Computed values

| Formula | Symmetry | Case | Method | Remark | Result | experimental value |
|---|---|---|---|---|---|---|
| SrTi2GeO6 | P4/mmm | at p = 4 GPa | PBEsol | - | calculated energy band gap 2.0 eV | - |
| ZnSe | P6422 | - | SCAN | doubtful | hole effective mass m_h* harmonically averaged over directions 0.391 m₀ | ZnSe (F-43m): hole mass = 0.6 m_e (density-of-states) |
| face-centered cubic Ni | - | - | r2SCAN | - | elastic stiffness c12 173.0 GPa; elastic stiffness c44 143.6 GPa; maximum site-projected spin moment 0.721 μ_B; Voigt-Reuss-Hill Poisson ratio ν_VRH 0.291; polycrystalline longitudinal sound velocity 6.220 km s⁻¹; transverse sound velocity v_t of the polycrystalline aggregate 3.377 km s⁻¹ | C12 = 150 GPa (fcc, single crystal, 300 K), C44 = 124.7 GPa (cubic, single crystal, 298 K), ordered moment = 0.6 μB (for Ni, reduced to saturation at 0 K), Poisson's ratio = 0.3 (annealed), longitudinal speed of sound = 5.63 km/s (293 K, isotropic solid), transverse speed of sound = 3 km/s (polycrystal, 295 K) |
| ordered CdS0.5Se0.5 | P4/mmm | at p = 2 GPa | LDA | - | mean atomic volume 20 A^3/atom | - |
| SiGe5Sb8 | Pm | - | PBEsol | doubtful | electronic density of states near the Fermi level (within about 0.4 eV) 0.385 states/eV per atom | - |
| Pt3Li3ZnSn | Pmm2 | - | PET-OMat-S (machine-learned potential) | - | mean atomic volume 15 A^3/atom | - |
| TiAl3N4 | P-43m | at 4 GPa | PBEsol | - | electronic density of states near the Fermi level (within about 0.2 eV) 0.461 states/eV per atom | - |
| trigonal Se | P3121 | biaxially strained by +3% in the (0001) plane | r²SCAN+D3(BJ) | - | wavenumber of the lowest-lying optical phonon at the Brillouin zone centre (negative if imaginary) 97.43 cm^-1 | - |
| LiScS2 | P3m1 | - | SevenNet-l3i5 (machine-learned potential) | - | formation energy from the elements -1.6 eV per atom | - |
| tetradymite-type Sb2SeTe2 | - | biaxially strained by -0.8% in the (0001) plane | PBE+D3(BJ) | - | wavenumber of the lowest-lying optical phonon at the Brillouin zone centre (negative if imaginary) 49.53 cm^-1 | - |
| delafossite CuRhO2 | R-3m | biaxially strained by +1.5% in the (0001) plane | SevenNet-0 (machine-learned potential) | without LO-TO splitting | highest-frequency Γ mode without LO–TO splitting 585 cm^-1 | - |
| zinc-blende GaN | F-43m | +1.2% biaxial strain in the (110) plane | PET-OMat-S (machine-learned potential) | - | mean atomic volume 12 A^3/atom | unstrained GaN (P63mc): volume = 11.52 Å³/atom (diffraction) |
| Bi3AsSe6 | - | 2D sheet, +2.4% uniaxial strain along the shortest lattice vector | PBE | - | lattice parameter along the a axis 4.180 Å; b 7.085 Å; average nearest-neighbor distance ⟨d_NN⟩ 2.795 Å; geometric thickness (center to center of the outermost atoms) 6.942 Å; distance from arsenic to the closest atom in its first coordination shell 2.489 Å; distance from As to its farthest first-shell neighbor 3.174 Å | - |
| ordered MgS0.875Se0.125 | P3m1 | - | LDA | - | mean atomic volume 22 A^3/atom | - |
| TiS2 | P63/mmc | - | GFN1-xTB (tight binding) | - | mean atomic volume 17 A^3/atom | TiS2 (C2/m): volume = 39.12 Å³/atom (diffraction) |
| HfO2 | P42/nmc | (001)-plane biaxial strain: +1.5%, cell clamped out of plane | HSE06@PBE | - | calculated energy band gap 6.3 eV | unstrained HfO2 (phase not stated): band gap = 6.0 eV |